DFT results

## SnSiGe₂ in P4̄m2, tetragonal
GGA-PBEsol results
cell volume per atom: 24.7 Å3/atom

## petedunnite (CaZnSi₂O₆) in C2/c, monoclinic
HSE06@PBE results
calculated direct gap E_g,dir: 6.386 eV

## Ba₂BiTaO₆ in I4/m, tetragonal, +2.4% uniaxial strain along [001], other dimensions held
r²SCAN results
lowest zone-centre optic mode frequency (negative when imaginary): -40.92 1/cm

## Al₄As₃PO₁₆ in I4̄, tetragonal, +1.5% uniaxial strain along [001]
GGA-PBE results
average strain perpendicular to the loading direction: -0.552 %

## HfVS₃Se, free-standing 2D crystal, on the lattice of HfSnS3Se
rev-vdW-DF2 results
DOS within ~0.2 eV of E_F: 0.459 states/eV per atom
near-E_F spin polarization: 99.94 %
maximum local spin moment: 1.114 Bohr magnetons

## Cs₄SnPBr₃ in P6̄m2, hexagonal
GGA-PBEsol results
remark: doubtful
DOS within ~0.2 eV of E_F: 0.200 states/eV per atom

## Pt4Au3Ag2Sn3 in P-3m1
PET-OMAD-S (machine-learned potential) results
cell volume per atom: 17.3 Å3/atom

## Mg3GaAlO6 in R3m, +0.5% uniaxial strain along [0001]
r2SCAN+rVV10 results
CBM effective mass: 0.36 m₀

## HgMgSeTe in R3m, rhombohedral
MACE-MPA-0 (machine-learned potential) results
remark: without LO-TO splitting
top zone-centre optical mode: 184 1/cm

## chromium(III) chloride, free-standing 2D crystal, +1.5% biaxial strain in its plane
GGA-PBEsol results
magnetic moment per atom: 0.75 Bohr magnetons per atom

## Cs₂LiInCl₆ in P4/mmm, tetragonal, +0.8% biaxial strain in the (001) plane
HSE06@PBE results
calculated direct gap E_g,dir: 2.559 eV

## ScInO3 in P63/mmc
GGA-PBE results
calculated direct gap E_g,dir: 2.392 eV

## Y₃Si₆N₁₁ in P4bm, tetragonal, -2.25% biaxial strain in the (110) plane
HSE06@PBE results
calculated band-gap energy: 4.39 eV

## Ta₂SSe₃ in R3m, rhombohedral, +1.5% biaxial strain in the (0001) plane
PBE+D3(BJ) results
strain energy per atom: 5.898 meV atom⁻¹
average in-plane normal stress (+ tensile, − compressive): 2.967 GPa

## NaNbS₃ in R3c, rhombohedral
r²SCAN results
hole effective mass m_h* harmonically averaged over directions: 0.967 m₀

## HfZr₃O₈ in Pmmm, orthorhombic
GGA-PBEsol results
lattice constant a: 3.577 angstrom
unit-cell edge length b: 5.058 angstrom
c: 7.154 angstrom
crystallographic density D_x: 7.444 g/cm³
average nearest-neighbour interatomic distance: 2.186 angstrom

## LiAuI₄ in P2₁/c, monoclinic
DFT-LDA results
calculated direct gap E_g,dir: 0.545 eV

## 15R-zinc sulfide in R3m, rhombohedral, -0.5% uniaxial strain along [1-100]
PBE+D3(BJ) results
strain energy per atom: 0.110 meV atom⁻¹
σ_uniaxial (tensile > 0): -0.451 GPa

## YInBN₃ in I4mm, tetragonal
GGA-PBE results
remark: doubtful: the gap is so narrow that the bands may be inverted
CBM effective mass: 0.17 m₀

## A15 trivanadium silicide, at 8 GPa
r²SCAN results
lattice constant a: 4.626 angstrom
crystallographic density D_x: 6.069 g/cm³
average nearest-neighbour interatomic distance: 2.381 angstrom
d_min(V–first shell): 2.313 angstrom
longest V–X distance (X = first-shell neighbor): 2.833 angstrom
ΔV/V: -3.569 %
expt.: V3Si (cubic, Pm-3n) at ambient pressure: a = 4.719 Å (single crystal, 80 K, plastically deformed under 10%, 24.9 at% Si, Kossel X-ray diffraction), density 5.74 g/cm³

## Ag₂NiSn in Pm, monoclinic, +3.6% biaxial strain in the (001) plane
GGA-PBE results
lattice constant a: 5.766 angstrom
unit-cell edge length b: 4.654 angstrom
c: 5.444 angstrom
crystallographic density D_x: 9.009 g/cm³
average nearest-neighbour interatomic distance: 2.666 angstrom
d_min(Sn–first shell): 2.565 angstrom

## In₂SeS in P6̄m2, hexagonal
PBE+D3(BJ) results
elastic stiffness constant C13: 13.67 GPa
elastic stiffness constant C33: 37.66 GPa
elastic stiffness constant C44: 11.51 GPa

## PbNbAsO₆ in P312, trigonal
r²SCAN results
bulk modulus B_0: 115 GPa

## In₆GaSb₂As₅ in R3m, rhombohedral
PET-MAD-S 1.6 (machine-learned potential) results
remark: without LO-TO splitting
top zone-centre optical mode: 252 1/cm

## iron monoboride in Pnma, orthorhombic, +1.2% uniaxial strain along [010]
GGA-PBEsol results
longest B–X distance (X = first-shell neighbor): 1.806 angstrom
average strain perpendicular to the loading direction: -0.490 %

## chromium ditelluride, free-standing 2D crystal, +0.8% uniaxial strain along a shortest lattice vector
GGA-PBEsol results
E_vac − E_F: 5.09 eV

## Ge2BiSbTe5 in R3m, -1.5% biaxial strain in the (0001) plane, other dimensions held
DFT-LDA results
strain energy per atom: 4.557 meV atom⁻¹
average in-plane normal stress (+ tensile, − compressive): -1.622 GPa

## cubic strontium stannate, +2% uniaxial strain along [111], other dimensions held
DFT-LDA results
CBM effective mass: 0.15 m₀

## kyanite (Al₂SiO₅) in P1̄, triclinic
GGA-PBEsol results
lattice constant a: 5.586 angstrom
unit-cell edge length b: 7.141 angstrom
c: 7.872 angstrom
crystallographic density D_x: 3.640 g/cm³
average nearest-neighbour interatomic distance: 1.724 angstrom
shortest Al nearest-neighbor distance: 1.825 angstrom
expt.: a = 7.12, b = 7.848, c = 5.574 Å (single crystal, single-crystal X-ray diffraction, on the paper's own axes), density 3.62 g/cm³ (kyanite, specific gravity)

## ScHfN₂F in P6̄m2, hexagonal
MS2 results
DOS within ~0.2 eV of E_F: 0.261 states/eV per atom

## yttrium niobate in P2₁, monoclinic
GGA-PBE results
ΔE_f: -3.11 eV per atom

## W₄Ag in Fmmm, orthorhombic
GGA-PBE results
longest Ag–X distance (X = first-shell neighbor): 3.298 angstrom